Calculated properties

| compound | symmetry | method | remark | result | lab value |
|---|---|---|---|---|---|
| SiGe3N4O2 | P1 | MACE-MPA-0 (machine-learned potential) | - | Hill shear modulus 61.91 GPa; VRH-averaged elastic modulus E 152.6 GPa; highest Γ-point phonon frequency of the simulation cell 915.1 cm⁻¹; alloy formation enthalpy from the Cmc21 parent compounds Ge2N2O and Si2N2O 0.324 meV per atom | - |
| orthorhombic Ti2N2O | Cmc21 | DFT (PBEsol) | - | Hill shear modulus 28.04 GPa; VRH-averaged elastic modulus E 77.05 GPa; ν_VRH 0.374; aggregate compressional wave velocity VP 6.977 km/s; transverse acoustic velocity vT in polycrystalline form 3.132 km/s | - |
| rhombohedral Cd5ZnS2Se4 | R3 | Stillinger-Weber (force field) | - | Hill shear modulus 33.97 GPa; VRH-averaged elastic modulus E 85.33 GPa; c11 103.0 GPa; c12 35.69 GPa; c13 33.53 GPa; c33 113.5 GPa | - |
| monoclinic Cd3ZnSe2STe | Pm | Stillinger-Weber (force field) | - | Hill shear modulus 30.22 GPa; VRH-averaged elastic modulus E 77.10 GPa; highest Γ-point phonon frequency of the simulation cell 404.7 cm⁻¹; alloy formation enthalpy from the Pmm2 parent compounds Cd4Se2STe and Zn4Se2STe 7.635 meV per atom; ν_VRH 0.276; aggregate compressional wave velocity VP 4.200 km/s | - |
| cubic Ga4AsN3 | P-43m | DFT (PBEsol) | - | Hill shear modulus 72.84 GPa; VRH-averaged elastic modulus E 185.5 GPa; alloy formation enthalpy from the F-43m parent compounds GaAs and GaN 290.8 meV per atom | - |
| In6GaB2Al3Sb12 | P1 | MACE-MPA-0 (machine-learned potential) | - | Hill shear modulus 18.83 GPa; VRH-averaged elastic modulus E 49.78 GPa; highest Γ-point phonon frequency of the simulation cell 422.2 cm⁻¹; alloy formation enthalpy from the Cm parent compounds In2GaAlSb4 and In2BAlSb4 -2.212 meV per atom | - |
| cubic TlNa3Te3 | Pm-3m | MACE-MPA-0 (machine-learned potential) | - | Hill shear modulus 8.21 GPa; VRH-averaged elastic modulus E 21.98 GPa; c11 44.83 GPa; c12 11.70 GPa; c44 4.91 GPa; highest Γ-point phonon frequency of the simulation cell 149.9 cm⁻¹ | - |
| monoclinic Ni3Pt2Co | C2/m | EAM (force field) | - | Hill shear modulus 60.10 GPa; VRH-averaged elastic modulus E 163.8 GPa; ν_VRH 0.363; aggregate compressional wave velocity VP 4.394 km/s; transverse acoustic velocity vT in polycrystalline form 2.037 km/s; elastic Debye temperature θD 298.8 K | - |
| MnBiSbTe4 | R3m | PET-OMat-S+D3(BJ) (machine-learned potential) | - | Hill shear modulus 18.95 GPa; VRH-averaged elastic modulus E 48.75 GPa; c11 66.06 GPa; c12 24.39 GPa; c13 27.78 GPa; c33 51.93 GPa | - |
| Mg2CdO3 | P21/m | SevenNet-l3i5+D3(BJ) (machine-learned potential) | - | Hill shear modulus 77.14 GPa; VRH-averaged elastic modulus E 197.7 GPa; ν_VRH 0.281; aggregate compressional wave velocity VP 6.838 km/s; transverse acoustic velocity vT in polycrystalline form 3.773 km/s; elastic Debye temperature θD 568.5 K | - |
| triclinic Si3GeCSn | P1 | PET-OMat-S (machine-learned potential) | - | Hill shear modulus 60.02 GPa; VRH-averaged elastic modulus E 147.3 GPa; highest Γ-point phonon frequency of the simulation cell 714.3 cm⁻¹; alloy formation enthalpy from the Cm parent compounds Si3Ge2Sn and Si3C2Sn -2.222 meV per atom | - |
| monoclinic Zn3Hg3Te4Se2 | Cm | Stillinger-Weber (force field) | - | Hill shear modulus 19.67 GPa; VRH-averaged elastic modulus E 52.63 GPa; highest Γ-point phonon frequency of the simulation cell 297.1 cm⁻¹; alloy formation enthalpy from the P3m1 parent compounds HgZnSe2 and HgZnTe2 4.111 meV per atom | - |
| rhombohedral CdCs2S2O6 | R-3m | DFT (LDA) | - | Hill shear modulus 23.28 GPa; VRH-averaged elastic modulus E 60.30 GPa; c11 113.4 GPa; c12 52.16 GPa; c13 28.72 GPa; c33 48.45 GPa | - |
| tetragonal In2PN | P-4m2 | DFT (PBE) | - | Hill shear modulus 35.81 GPa; VRH-averaged elastic modulus E 93.73 GPa; alloy formation enthalpy from the F-43m parent compounds InP and InN 142.0 meV per atom; ν_VRH 0.309; aggregate compressional wave velocity VP 4.863 km/s; transverse acoustic velocity vT in polycrystalline form 2.559 km/s | - |
| orthorhombic Ni3RuCoSi10 | Imm2 | PET-OMat-S (machine-learned potential) | - | Hill shear modulus 45.27 GPa; VRH-averaged elastic modulus E 123.8 GPa; highest Γ-point phonon frequency of the simulation cell 386.3 cm⁻¹; alloy formation enthalpy from the Immm parent compounds Co2Ni3Si10 and Ru2Ni3Si10 1.720 meV per atom; ν_VRH 0.367; aggregate compressional wave velocity VP 6.547 km/s | - |
| InGaAl2O6 | Cm | SevenNet-l3i5 (machine-learned potential) | - | Hill shear modulus 64.08 GPa; VRH-averaged elastic modulus E 168.4 GPa; highest Γ-point phonon frequency of the simulation cell 721.3 cm⁻¹; alloy formation enthalpy from the Cm parent compounds GaAlO3 and InAlO3 -35.23 meV per atom; ν_VRH 0.314; aggregate compressional wave velocity VP 6.893 km/s | - |
| Zn2SeTe | P-4m2 | DFT (PBEsol) | - | Hill shear modulus 25.64 GPa; VRH-averaged elastic modulus E 66.91 GPa; c11 98.56 GPa; c12 27.55 GPa; c13 45.99 GPa; c33 78.35 GPa | - |
| monoclinic GaIn3Sb4 | Cm | DFT (PBE) | - | Hill shear modulus 20.37 GPa; VRH-averaged elastic modulus E 51.89 GPa; ν_VRH 0.274; HV (empirical estimate) 3.076 GPa; aggregate compressional wave velocity VP 3.490 km/s; transverse acoustic velocity vT in polycrystalline form 1.948 km/s | - |
| rhombohedral ZnSiN2 (zinc silicon nitride) | R3m | DFT (LDA) | - | Hill shear modulus 93.68 GPa; VRH-averaged elastic modulus E 242.7 GPa; c11 345.2 GPa; c12 130.3 GPa | - |
| orthorhombic NiRuGe2 | Pmn21 | PET-OMat-S (machine-learned potential) | - | Hill shear modulus 68.76 GPa; VRH-averaged elastic modulus E 179.9 GPa; ν_VRH 0.308; aggregate compressional wave velocity VP 5.321 km/s; transverse acoustic velocity vT in polycrystalline form 2.802 km/s; elastic Debye temperature θD 382.9 K | - |
| Mg3Zn2O5 | C2/m | DFT (PBEsol) | - | Hill shear modulus 97.96 GPa; VRH-averaged elastic modulus E 246.7 GPa; ν_VRH 0.259; aggregate compressional wave velocity VP 7.795 km/s; transverse acoustic velocity vT in polycrystalline form 4.443 km/s | - |
| SnSi4GeC4 | Cm | PET-OMAD-S (machine-learned potential) | - | Hill shear modulus 106.5 GPa; VRH-averaged elastic modulus E 260.8 GPa; highest Γ-point phonon frequency of the simulation cell 838.7 cm⁻¹; alloy formation enthalpy from the Cm parent compounds SnSi4Ge5 and SnSi4C5 161.7 meV per atom; ν_VRH 0.225; HV (empirical estimate) 16.08 GPa | - |
| Ga3Al2AsSb4 | Imm2 | SevenNet-0 (machine-learned potential) | - | Hill shear modulus 18.47 GPa; VRH-averaged elastic modulus E 49.02 GPa | - |
| monoclinic W3S4Se2 | Cm | PBE+D3(BJ) | - | Hill shear modulus 46.68 GPa; VRH-averaged elastic modulus E 112.0 GPa; ν_VRH 0.200 | - |
| triclinic In5AlPNAs3Sb | P1 | PET-MAD-S 1.6 (machine-learned potential) | - | Hill shear modulus 29.97 GPa; VRH-averaged elastic modulus E 77.79 GPa; highest Γ-point phonon frequency of the simulation cell 469.3 cm⁻¹; alloy formation enthalpy from the P1 parent compounds AlIn5P2As3Sb and AlIn5N2As3Sb 8.568 meV per atom; ν_VRH 0.298; HV (empirical estimate) 4.525 GPa | - |
| hexagonal TaHfN2 | P-6m2 | PET-OMAD-S (machine-learned potential) | - | Hill shear modulus 149.6 GPa; VRH-averaged elastic modulus E 380.0 GPa; c11 494.1 GPa; c12 169.0 GPa; c13 171.0 GPa; c33 473.5 GPa | - |
| InGa2Sb3 | P3m1 | DFT (PBEsol) | doubtful | Hill shear modulus 23.00 GPa; VRH-averaged elastic modulus E 59.48 GPa; c11 78.36 GPa; c12 36.30 GPa; c13 27.03 GPa; c33 93.84 GPa | - |
| Rb4HCl3 | P4/mmm | PET-MAD-S 1.6 (machine-learned potential) | - | Hill shear modulus 9.22 GPa; VRH-averaged elastic modulus E 23.03 GPa; c11 27.01 GPa; c12 15.04 GPa; c13 4.07 GPa; c33 36.98 GPa | - |
| hexagonal MoNb2TiN4 | P-6m2 | PET-MAD-S 1.6 (machine-learned potential) | - | Hill shear modulus 200.4 GPa; VRH-averaged elastic modulus E 479.4 GPa; c11 489.5 GPa; c12 138.2 GPa; c13 121.9 GPa; c33 634.6 GPa | - |
| rhombohedral TaLi2SbO6 | R-3 | MACE-MPA-0 (machine-learned potential) | - | Hill shear modulus 95.68 GPa; VRH-averaged elastic modulus E 232.6 GPa; c11 255.3 GPa; c12 56.55 GPa; c13 89.39 GPa; c33 247.3 GPa | - |
| rock-salt ZrC | Fm-3m | PET-OMAD-S (machine-learned potential) | - | Hill shear modulus 141.1 GPa; VRH-averaged elastic modulus E 351.3 GPa; c11 493.0 GPa; c12 97.92 GPa; c44 112.3 GPa; ν_VRH 0.245 | shear modulus = 162 GPa, Young's modulus = 400 GPa (ceramic, typical value), C11 = 472 GPa (single crystal, 298 K, carbon-deficient, ZrC0.89 to ZrC0.94), C12 = 98.7 GPa (rock salt, single crystal), C44 = 159.3 GPa (rock salt, single crystal), Poisson's ratio = 0.19 (cubic) |
| hexagonal WO3 | P6/mmm | PET-MAD-S 1.6 (machine-learned potential) | - | Hill shear modulus 111.9 GPa; VRH-averaged elastic modulus E 275.4 GPa; c11 365.2 GPa; c12 90.03 GPa; c13 24.93 GPa; c33 527.0 GPa | - |